rhombohedral BaO$_6$Zr$_3$ [R32]; SevenNet-l3i5 (machine-learned potential) (remark: doubtful: it relaxed to a cell whose proportions differ from the given one's by over 8%; without LO-TO splitting); highest zone-center phonon: 616 cm-1
tetragonal Co$_2$HfSi$_2$ [I4/mmm], +2.4% axial strain in the [001] direction; DFT (LDA) (remark: without LO-TO splitting); highest zone-center phonon: 524 cm-1
tetragonal NbP (niobium phosphide) [I4$_1$md]; DFT-PBEsol (remark: without LO-TO splitting); highest zone-center phonon: 392 cm-1 [lab value: highest zone-centre phonon = 391 cm⁻¹ (single crystal, Raman at room temperature)]
cubic RhTi [Pm$\bar{3}$m], lattice fixed to that of FeRh; DFT-r2SCAN (remark: without LO-TO splitting); highest zone-center phonon: 246 cm-1